First-principles data

tetragonal Ca2FNiO3 (P4/nmm), keeping the Sr2NiO3F lattice; DFT-LDA; computed energy gap: 0.0 eV
monoclinic Al4N3P (Cm); HSE; computed energy gap: 1.2 eV
WPtS4 (P-3m1); r²SCAN+rVV10; computed energy gap: 0.0 eV
Ag2HgSnSe4 (Pmn21); MGGAC; computed energy gap: 0.5 eV
trigonal NbPt4S6Se4 (P3m1), +2.4% [11-20] uniaxial strain; HSE; computed energy gap: 0.0 eV
orthorhombic GePtS (Pca2_1); HSE12; computed energy gap: 1.6 eV
Ge2SeTe (Pmn21); rev-vdW-DF2; computed energy gap: 0.2 eV
orthorhombic O5Sr2Ti2 (Pmmm); sX-LDA; computed energy gap: 0.0 eV
K2NiF4-type Ca2GeO4 (I4/mmm), +1.5% uniaxial strain along [110], other dimensions held; LC-ωPBE; computed energy gap: 10.5 eV
GeSi4C5 (P3m1), on the lattice of SnSi4C5; evGW@r²SCAN; computed energy gap: 2.7 eV
bcc argon (Im-3m); rVV10; computed energy gap: 8.3 eV [observed: Ar (solid, Fm-3m): band gap 14.16 eV (4.2 K, exciton absorption series limit)]
monoclinic BaCaSe4Ti (P2_1/m); DFT-LDA; computed energy gap: 1.5 eV
monoclinic C6H3Cl3 (C2/c), P = 1 GPa; HSE06+D3; computed energy gap: 4.6 eV
tetragonal AgGe2Sc (P4/nmm); HSE03; computed energy gap: 0.0 eV
manganese aluminium boride MAB phase, +1.2% equibiaxial strain in (001); HSE; computed energy gap: 0.0 eV [observed: unstrained Mn2AlB2 (Cmmm): band gap 0 eV (metallic, no gap)]
trigonal AsIn6N2P3 (P3m1); HSE; computed energy gap: 0.0 eV
hexagonal BaSb (P-6m2); PBE0; computed energy gap: 1.3 eV
monoclinic calcium selenite (CaSeO3) (P2_1/c); HSE; computed energy gap: 5.8 eV
tetragonal strontium acetylide; HSE; computed energy gap: 2.8 eV
cubic SiTi3 (Pm-3n), keeping the V3Si lattice; PBEsol+SOC; computed energy gap: 0.0 eV
monoclinic C5H4N2O2 (P2_1/m), -3% strain along [010], no Poisson relaxation; r²SCAN+D3(BJ)-ATM; computed energy gap: 3.1 eV
monoclinic C6H18Si2Po (C2/c); r²SCAN+rVV10; computed energy gap: 3.7 eV
tetragonal Ba2N2Os (I4/mmm); HSE; computed energy gap: 1.0 eV
rhombohedral BiLi2O6Ta (R3), under +3% shear between [0001] and [11-20]; WC; computed energy gap: 1.6 eV
monoclinic Au4CdHf (C2/m), keeping the HfAu4Zn lattice; HISS; computed energy gap: 0.0 eV
orthorhombic Ga4InP3Sb2 (Imm2), -0.8% [001] uniaxial strain; HSE; computed energy gap: 0.8 eV
monoclinic CoPd2PtSi4 (Pm); vdW-DF-cx; computed energy gap: 0.0 eV
NaCl-type strontium monoxide, +1% equibiaxial strain in (110); HSE; computed energy gap: 4.7 eV [observed: unstrained SrO (NaCl type, Fm-3m): band gap 6.0 eV (approximate)]
tetragonal CoNi6Zr (P4/mmm); HISS; computed energy gap: 0.0 eV
monoclinic AgCuMgZn6 (Cm), -0.75% equibiaxial strain in (010); HSE; computed energy gap: 0.0 eV
beta-oxygen (R-3m), P = 1 GPa; TASK; computed energy gap: 2.7 eV
monoclinic lithium orthoantimonate (Li3SbO4) (C2/m); QSGW; computed energy gap: 6.2 eV